orthorhombic AlInAsSb (Pmm2), in the InGaAsSb lattice | PBE | shear modulus (Hill average) 26.45 GPa | Young's modulus (Hill average) 66.81 GPa
trigonal MnSnSr2O6 (P-3m1) | PBEsol (remark: not the ground state) | volume 13.9 Å³/atom
trigonal Zn2SeTe (P3m1), 6 GPa | MACE-MPA-0 (machine-learned potential) (remark: without LO-TO splitting) | top optical phonon 233 cm-1
ZrTi3O8 (C2/m), at 6 GPa | PET-OMAD-S (machine-learned potential) | volume 10.6 Å³/atom
trigonal GeSiC2 (P3m1), +3.6% isotropic strain within the (11-20) plane | GFN1-xTB (tight binding) (remark: without LO-TO splitting) | top optical phonon 632 cm-1
tetragonal Ag3Cl2F (I4/mmm) | MS2 | volume 19.2 Å³/atom
tetragonal PdRuMn6N2 (P4/mmm), -0.75% isotropic strain within the (001) plane | PBE (remark: doubtful) | density of states within about 0.2 eV of the Fermi level 0.722 states/eV per atom | spin polarisation near the Fermi level 13.18 % | largest spin moment on one atom 2.898 μB | energy relative to the unstrained cell 1.354 meV/atom | mean in-plane stress, positive in tension -2.256 GPa
hexagonal CoSe (P6_3/mmc), uniaxial strain ε = -1.2% along [0001] | r²SCAN | calculated band gap 0.00 eV
orthorhombic Ga2Cd3Ni3Fe2 (Cmcm) | PBE | volume 15.5 Å³/atom
C40 CrSi2 (P6222) | GW (G₀W₀@PBE) | calculated band gap 0.50 eV; vs experiment: band gap = 0.4 eV (hexagonal C40, quoted from earlier experiments)
monoclinic GaInN2 (Cm), uniaxial ε_[010] = +1.5%, ε_⊥ = 0 | LDA | calculated smallest direct gap 0.396 eV; vs experiment: In0.5Ga0.5N (alloy, wurtzite, P63mc): band gap = 1.75 eV (film, 295 K, optical absorption)
rhombohedral HfLi8O6 (R-3), uniaxial strain ε = +2% along [0001] | GLLB-SC | mean electron mass 0.68 m_e
hexagonal AgLa3GeS7 (P6_3), +1% isotropic strain within the (0001) plane | r²SCAN | strain normal to the (0001) plane -0.848 %
trigonal HgPt2S3 (P-3m1), in the Pt2HgSe3 lattice | PBEsol | density of states within about 0.4 eV of the Fermi level 0.210 states/eV per atom
hexagonal Ni3Mo2Si (P6_3/mmc) | PBE | net moment 0.00 μB/atom
LiCdPO4 (I-4), +0.8% biaxial strain in the (110) plane | PBE | static permittivity 6.4
orthorhombic Hf2SrBaO6 (Cmmm) | PBEsol (remark: doubtful: it includes the strain energy of another functional's geometry) | energy of formation -3.47 eV/atom
NaLiB2O4 (I-4) | PBE (remark: doubtful) | hole mass (harmonic mean over directions) 3.443 m_e
Heusler Ni2MnSb | MACE-MPA-0 (machine-learned potential) | volume 14.1 Å³/atom; vs experiment: volume = 13.50 Å³/atom (diffraction)
Ni6InAs (P4/mmm), -1.2% biaxial strain in the (100) plane | rSCAN (remark: doubtful) | density of states within about 0.2 eV of the Fermi level 0.577 states/eV per atom
LuScAl2O6 (Fm-3m) | MACE-MPA-0 (machine-learned potential) | bulk modulus 208 GPa
rhombohedral V2CSi (R-3m) | PET-MAD-S 1.6 (machine-learned potential) | shear modulus (Hill average) 106.0 GPa | Young's modulus (Hill average) 265.1 GPa | elastic constant C11 289.9 GPa | elastic constant C12 84.68 GPa | elastic constant C13 122.2 GPa | elastic constant C33 383.4 GPa
hexagonal SnMgO2 (P-6m2), in the MgZnO2 lattice | PBE | elastic constant C44 12.84 GPa
trigonal AlIn2Sc3N6 (P3m1) | revTPSS | calculated band gap 0.68 eV
TiNbCo6 (P4/mmm), -1% uniaxial strain along [001] | PBEsol | lattice constant a 3.569 Å | lattice constant c 7.020 Å | density 9.179 g/cm³ | mean distance to the nearest neighbour 2.492 Å | shortest distance from Ti to its first shell of neighbours 2.482 Å | longest distance from Ti to its first shell of neighbours 2.524 Å
Cd7HgSe8 (Cm) | PBEsol | volume 28.4 Å³/atom
trigonal In4Te2SeS (P3m1), ordered P3m1 structure with 0% unlike-atom pairs | PBE+D3(BJ) | volume 31.1 Å³/atom
monoclinic TiZrHf2O8 (P2) | PBE | mean electron mass 0.96 m_e
monoclinic Sn2Cu5Ag (Pm), uniaxial strain ε = +2.4% along [001] | LDA | calculated band gap 0.00 eV
monoclinic SnPdAuAg (Pm), in the AgCuPdSn lattice | vdW-DF-cx | density of states within about 0.2 eV of the Fermi level 0.356 states/eV per atom
tetragonal Ru2LaKO6 (P4/mmm) | SCAN (remark: doubtful) | net moment 0.01 μB/atom
tetragonal NbP2 (I4/mmm) | PBEsol | energy of formation -0.73 eV/atom